DFT results

Calculations on Zr2GeO2 (Amm2) with DFT (r2SCAN) yield a cell volume per atom of 14.4 Å³ per atom.
With r2SCAN+rVV10, we obtain for RbAuIn2 (Cmcm) a magnetic moment of 0.00 Bohr magnetons per atom.
With r2SCANh, we obtain for Be3N2 (Cmc21, #36) a cell volume per atom of 10.4 Å³ per atom. When Be3N2 (Ia-3) is measured, the volume is 6.75 Å³/atom (diffraction).
With DFT (r2SCAN), we obtain for SrBiMn2ScO3 (I4mm) a formation energy of -2.12 eV per atom.
With DFT (r2SCAN), we obtain for FeGa2Sn (Pnma, #62) a formation energy of 0.07 eV per atom.
With DFT (PBEsol), we obtain for AlC2Fe2Nb (P63/mmc, #194) a magnetic moment of 0.00 Bohr magnetons per atom.
With r2SCAN+U, we obtain for F5GaNi (C2, #5) a max. atomic moment of 1.75 μB, a μ_0M of 0.00 T and a min(E_non-FM) − E_FM of -15 meV per magnetic atom.
Calculations on Hg5O54W18 (Cm, #8) with hybrid DFT (HSE06) yield a cell volume per atom of 14.2 Å³ per atom.